DFT results

formula	symmetry	case	functional	result	measured
YPtAl	P-62m	on the lattice of YPtIn	r2SCAN	density of states within about 0.2 eV of the Fermi energy 0.706 states/eV per atom	-
Rb	Im-3m	-	AM05	density of states within about 0.2 eV of the Fermi energy 0.887 states/eV per atom; avg. Fermi velocity v_F 7.372 10⁵ m/s	-
InBr	Cmcm	at 4.5 GPa	r2SCAN	volume per atom 28 A^3/atom	InBr (Cmcm) at ambient pressure: volume = 32.67 Å³/atom (diffraction)
krutaite (CuSe2)	-	-	LDA	density of states within about 0.4 eV of the Fermi energy 0.557 states/eV per atom	-